K2NaCaF6 (Fm-3m), at 6 GPa; HSE06; lowest optical phonon frequency at Γ (imaginary shown as negative) -100.7 1/cm
rhombohedral CdThNAs (R-3m), -0.75% axial strain in the [11-20] direction; HSE06; lowest optical phonon frequency at Γ (imaginary shown as negative) 64.47 1/cm
RbCrS2 (R3m), -1% biaxial strain in the (10-10) plane; r²SCAN; lowest optical phonon frequency at Γ (imaginary shown as negative) 89.52 1/cm
rhombohedral AlInO3 (R3m), at 12 GPa; GGA-PBEsol; lowest optical phonon frequency at Γ (imaginary shown as negative) 188.5 1/cm; isotropic average of the lattice thermal conductivity tensor at 300 K 41.52 W m⁻¹ K⁻¹; lattice thermal conductivity perpendicular to the c axis at 300 K 43.89 W m⁻¹ K⁻¹; lattice thermal conductivity in the c direction at 300 K 36.78 W m⁻¹ K⁻¹; mean κ_lat of the monoisotopic crystal at T = 300 K 41.62 W m⁻¹ K⁻¹
tetragonal Mo2LaGe2C (P4/mmm); HSE12s; lowest optical phonon frequency at Γ (imaginary shown as negative) 126.6 1/cm
tetragonal Ru2CaSiGe (I4mm); GGA-PBEsol; lowest optical phonon frequency at Γ (imaginary shown as negative) 151.9 1/cm; phonon-limited in-plane resistivity ρ_ab at 300 K 19.89 micro-ohm cm; phonon-limited resistivity along the c axis at 300 K 53.66 micro-ohm cm; electron-phonon interaction constant lambda 0.196; electron mean free path at 300 K 9.646 nm
tetragonal Pb2Co2Sr (I4/mmm); HSE06; lowest optical phonon frequency at Γ (imaginary shown as negative) 68.78 1/cm
orthorhombic PdSi, -3.6% [001] uniaxial strain, lateral dimensions fixed; GGA-PBEsol; lowest optical phonon frequency at Γ (imaginary shown as negative) 100.5 1/cm
tetragonal NiK2Sr2O2S2 (I4/mmm); r²SCAN; lowest optical phonon frequency at Γ (imaginary shown as negative) -65.84 1/cm
low quartz (SiO2), under +4.5% shear between [1-100] and [0001]; non-SCC DFTB (tight binding); lowest optical phonon frequency at Γ (imaginary shown as negative) 96.36 1/cm
rhombohedral Hg2Cd3SeTe4 (R3m), (10-10) in-plane biaxial strain of -1.6%; Stillinger-Weber (force field); lowest optical phonon frequency at Γ (imaginary shown as negative) 25.83 1/cm
trigonal AlB2P2Sb (P3m1); HSE06; lowest optical phonon frequency at Γ (imaginary shown as negative) 102.5 1/cm
tetragonal AuLuO (P4/nmm); SevenNet-l3i5+D3(BJ) (machine-learned potential); lowest optical phonon frequency at Γ (imaginary shown as negative) 39.09 1/cm
trigonal Sn2SiC (P3m1), -1% axial strain in the [0001] direction; PET-OMat-S (machine-learned potential); lowest optical phonon frequency at Γ (imaginary shown as negative) 66.45 1/cm
orthorhombic NiMo (Pmma); HSE06; lowest optical phonon frequency at Γ (imaginary shown as negative) 52.27 1/cm
trigonal Pt5S3Se5Te2 (P3m1); rVV10; lowest optical phonon frequency at Γ (imaginary shown as negative) 14.49 1/cm
orthorhombic Bi2Ba2O5 (Ima2), same cell size and shape as Ba2In2O5; GGA-PBEsol; lowest optical phonon frequency at Γ (imaginary shown as negative) -177.7 1/cm
chalcopyrite CdSiP2, (001) in-plane biaxial strain of -1.5%; GGA-PBEsol; lowest optical phonon frequency at Γ (imaginary shown as negative) 61.86 1/cm; isotropic average of the lattice thermal conductivity tensor at 300 K 13.20 W m⁻¹ K⁻¹; lattice thermal conductivity perpendicular to the c axis at 300 K 13.56 W m⁻¹ K⁻¹; lattice thermal conductivity in the c direction at 300 K 12.46 W m⁻¹ K⁻¹; mean κ_lat of the monoisotopic crystal at T = 300 K 13.60 W m⁻¹ K⁻¹; vs expt.: unstrained CdSiP2 (I-42d): thermal conductivity 13.6 W/(m K) (295 K); unstrained CdSiP2 (chalcopyrite, I-42d): thermal conductivity 13.6 W/(m K) (single crystal)
alpha-V2Zn2O7 (C2/c), (001) in-plane biaxial strain of +3%; r²SCAN; lowest optical phonon frequency at Γ (imaginary shown as negative) 78.08 1/cm; mean electronic dielectric constant ε_∞ 4.037; static refractive index n(0) averaged over directions 2.009
1T-PtSe2 (P-3m1), +1.5% shear strain between [11-20] and [0001]; rVV10; lowest optical phonon frequency at Γ (imaginary shown as negative) 151.2 1/cm
tetragonal Pt2CoSc3 (P4/mmm); HSE06; lowest optical phonon frequency at Γ (imaginary shown as negative) 77.74 1/cm
monoclinic CdLiCsO2 (C2/m); r²SCAN; lowest optical phonon frequency at Γ (imaginary shown as negative) 28.67 1/cm
orthorhombic OsPSb (Pmn21); r²SCAN; lowest optical phonon frequency at Γ (imaginary shown as negative) 103.8 1/cm; isotropic average of the lattice thermal conductivity tensor at 300 K 31.46 W m⁻¹ K⁻¹; mean κ_lat of the monoisotopic crystal at T = 300 K 32.96 W m⁻¹ K⁻¹
In3AlAsSb3 (R3m); GGA-PBEsol; lowest optical phonon frequency at Γ (imaginary shown as negative) 28.47 1/cm